CrCs3O8 [No. 121] / vdW-DF2 / magnetic moment per atom 0.08 Bohr magnetons per atom
ordered Sr0.5Ca0.5SO4 [No. 148], -0.8% uniaxial strain along [0001] / WC / m_e* 0.49 mₑ
HgCu2GeS2Te2 [No. 5] / GGA-PBEsol / cell volume per atom 23.4 Å3/atom
SrBa2Cl6 [No. 189] / vdW-DF3-opt2 / cell volume per atom 27.1 Å3/atom
Hg5CdS5Se [No. 156] / Stillinger-Weber (force field) / lowest zone-center optical phonon frequency (negative if imaginary) 27.34 cm^-1
lithium niobite (LiNbO2), +3% uniaxial strain along [1-100] / B3PW91 / calculated band gap E_g 2.55 eV
TiS2 [P63/mmc] / LDA / cell volume per atom 17.8 Å3/atom; vs experiment: TiS2 (C2/m): volume 39.12 Å³/atom (diffraction)
LaZnSrBaTe4 [No. 10] / r²SCAN / ΔH_f -1.47 eV/atom